[r²SCAN+D4] BYb [Cmcm]: bulk modulus = 59 GPa
[r2SCAN] pyrite-type CdS2: bulk modulus = 67 GPa
[r2SCAN] Si3Y [I4/mmm]: bulk modulus = 93 GPa
[r²SCAN+rVV10] Zn2GaAl [R-3m]: bulk modulus = 85 GPa
[r2SCAN] Mg2N2V [P-3m1]: bulk modulus = 104 GPa
[r2SCAN] AlN8Ti7 [Fm-3m]: bulk modulus = 293 GPa
[r2SCAN] hR24-tungsten triboride: bulk modulus = 300 GPa
[r2SCAN] CuMgP [F-43m]: bulk modulus = 87 GPa
[r2SCAN] Re2BeB3 [P3m1]: bulk modulus = 290 GPa
[r2SCAN] Ru4ScZr3 [Im-3m]: bulk modulus = 186 GPa
[r2SCAN] Cs2Rb2Se [R-3m]: bulk modulus = 4 GPa
[r2SCAN] Cs2GePb [I41cd]: bulk modulus = 12 GPa
[r2SCAN] As2Cd3Ga2P2S4Si2 [P2]: bulk modulus = 49 GPa
[r2SCAN] Cu10Zr7 [Cmce]: bulk modulus = 134 GPa
[r²SCAN+U] Sr6Cu2O9 [P4/mnc]: bulk modulus = 92 GPa
[r2SCAN] Ruddlesden–Popper Ba3O7Zr2: bulk modulus = 130 GPa
[r2SCAN] GeSc5Te4 [I4/m]: bulk modulus = 65 GPa
[r2SCAN] L12 AuCu3 [Pm-3m]: bulk modulus = 161 GPa [experiment: bulk modulus 152 GPa]
[r2SCAN] N26Sc20Zr7 [R-3m]: bulk modulus = 218 GPa
[r2SCAN] NiV3Zr2 [R-3m]: bulk modulus = 125 GPa
[r2SCAN] Ta3BC2 [Cmcm]: bulk modulus = 317 GPa
[r2SCAN] SiTiZr [P-62m]: bulk modulus = 143 GPa
[PBEsol] Au3K2 [Immm]: bulk modulus = 41 GPa
[r2SCAN] FePtSb5As [C2/m]: bulk modulus = 98 GPa
[r²SCAN+U] trirutile nickel tantalate: bulk modulus = 210 GPa
[r²SCAN+rVV10] fluorite-type barium dichloride: bulk modulus = 34 GPa [experiment: BaCl2 (Pnma): bulk modulus 47.2 GPa]
[r2SCAN] GaLiNi [P-3m1]: bulk modulus = 96 GPa
[r²SCAN+U] NiCr2O7 (nickel(II) dichromate) [P21/c]: bulk modulus = 14 GPa
[r²SCAN+rVV10] CsCuHfTe3 [P21/m]: bulk modulus = 28 GPa
[r2SCAN] CLu2N [P4/mmm]: bulk modulus = 162 GPa
[r2SCAN] spinel magnesium cobaltite: bulk modulus = 215 GPa
[r²SCAN+rVV10] AgBi5Te2 [R3m]: bulk modulus = 38 GPa